First-principles data

compound	space group	system	expt.	theory	remark	VBM depth below vacuum [eV]
SbTeCl	P3m1	2D sheet, 3 layers thick	-	PBEsol+D3(BJ)	doubtful	6.51
Ga2NP	Pmc21	(110) surface, 6.1 Å film	-	DFT-r2SCAN	-	5.74
(11-20)-oriented BaSrTe2 surface	R3m	9.4 Å thick film	-	DFT-r2SCAN	-	4.41
(100)-oriented K2Sn3Te5 surface	C2/m	6.8 Å thick film	-	DFT (LDA)	-	3.67
(100)-oriented BaMgBi2 surface	P4/nmm	4.7 Å thick film	-	DFT-PBEsol	-	3.21
(010)-oriented Y2S3 surface	Pnma	7.7 Å thick film	-	r2SCAN+D3(BJ)	-	6.05
Mg2PbS3	-	(11-20) film, about 8 Å thick (on the ordered crystal's own axes)	-	DFT-PBEsol	-	4.82
(110)-oriented SrCaSi surface	F-43m	12.9 Å thick film	-	PBEsol+D3(BJ)	-	3.14
PbTe	P63/mmc	(11-20) surface, 13.5 Å film	PbTe (Fm-3m): ionisation energy 5 eV (photoemission threshold)	DFT-PBEsol	-	4.35
SnGe2SeTe2	Cm	(010) surface, 8.3 Å film	-	DFT (LDA)	-	4.72
AsSeCl	-	neutral missing Cl atom (v_{Cl}) in a sheet, supercell size: 36 atoms	-	DFT-r2SCAN	doubtful	4.77
(110)-oriented Be2SeTe surface	I-42d	7.6 Å thick film	-	HSE03	-	6.07
LaBrI2	-	S substituting for Br in a sheet, 1 in 8	-	DFT-PBEsol	-	6.13
(001)-oriented SiSn surface	Fmmm	slab thickness 11.0 Å, H-passivated	-	DFT-r2SCAN	-	4.21
ZrS2	R-3m	2D sheet, 3 layers thick	ZrS2 (P-3m1): ionisation energy 6.9 eV (single crystal, (001) face, photoemission threshold)	DFT (LDA)	-	6.44
(010)-oriented AgGaS2 surface	Pmn2_1	15.8 Å thick film	-	DFT-HSE06	-	5.65